Simulation summary

Calculations on Tl4Mg3MnF12 in Im-3m with r2SCAN+U yield an electron effective mass of 0.49 m_e.

With r2SCAN+rVV10, we obtain for C6H2N3O7Tl in P21/c a computed least direct gap with spin-orbit coupling of 2.12 eV.

Calculations on Al2 Ba3 F12 in Pnnm with r²SCAN yield an electron mass (along b) of 0.50 m_e, an electron mass (along a) of 0.50 m_e and an electron mass (along c) of 0.51 m_e.

With r²SCAN, we obtain for Co2 Pd1 Pt1 Si2 in P4mm a volume of 12.5 Å³/atom.

Calculations on AmBrCl2 in Pm with r2SCAN+rVV10 yield a nearest neighbours (Am–Cl) of 2.84 Å and a nearest neighbours (Am–Br) of 2.99 Å.

With r²SCAN, we obtain for Gd4GaSbS9 in Aea2 a largest spin moment within a sphere of 6.97 μB, a mean spin splitting in the top 1 eV of filled states of 0.005 eV, a mean spin splitting in the bottom 1 eV of empty states of 0.003 eV and a best other order less best altermagnet of 0.0 meV per magnetic atom.

Calculations on Ag1 Ga2 Y3 in P4/mmm with r²SCAN yield a mean Bader charge (Y) of 1.51 e, a mean Bader charge (Ag) of -1.45 e and a mean Bader charge (Ga) of -1.54 e.

With r2SCAN+rVV10, we obtain for Br8 Cs2 Ge3 in C2/m an electron mass (along b) of 0.38 m_e, an electron mass (along c) of 0.63 m_e and an electron mass (normal to the bc plane) of 3.2 m_e.

With r2SCAN+rVV10, we obtain for C8H12Br2Se in C2/c a distance to the next valence band of 0.50 eV.

Calculations on spinel manganese ferrite with GW (G0W0@r2SCAN) yield a computed least direct gap of 1.29 eV, a computed band gap with spin-orbit coupling of 1.30 eV, a distance between the two spins' valence tops of 0.57 eV, a distance between the two spins' conduction bottoms of 2.09 eV, a quasiparticle weight at valence top of 0.67 and a quasiparticle weight at conduction bottom of 0.63. Experiment gives MnFe2O4 (Fd-3m) a band gap of 1.5 eV (nanostructure, 6 nm, diffuse reflectance).

With r²SCAN, we obtain for CsRb3Hg2Pb2 in Pm an electrons per atom (filled shells, Cs 5p) of 6.0, a band centre from the valence band top (filled shells, Cs 5p) of -10.23 eV, an electrons per atom (filled shells, Rb 4p) of 6.0, a band centre from the valence band top (filled shells, Rb 4p) of -12.85 eV, an electrons per atom (filled shells, Hg 5d) of 9.9 and a band centre from the valence band top (filled shells, Hg 5d) of -7.23 eV.

Calculations on Al5 Mn1 Rh6 in Cmmm with r²SCAN yield a shear modulus of 116 GPa, a Young's modulus of 293 GPa, a Poisson ratio of 0.27, a density of 8.38 g/cm³, a hydrostatic bulk modulus of 209 GPa and a universal anisotropy index of 0.02.

With r2SCAN+rVV10, we obtain for neptunium pentafluoride in C2/c a formation energy of -3.55 eV/atom.

With r2SCAN+rVV10, we obtain for Ba3 Br2 O2 in C2/m a nearest neighbours (Ba–O) of 2.49 Å and a nearest neighbours (Ba–Br) of 3.28 Å.

With r²SCAN, we obtain for Tl2CrV2Se6 in C2/m a magnetisation of 0.26 T and a spin polarisation at Fermi level of 84 %.

Calculations on Al1 Fe2 O4 in P4122 with r2SCAN+U yield a hole mass (in the ab plane) of 4.6 m_e and a hole mass (along c) of 4.6 m_e.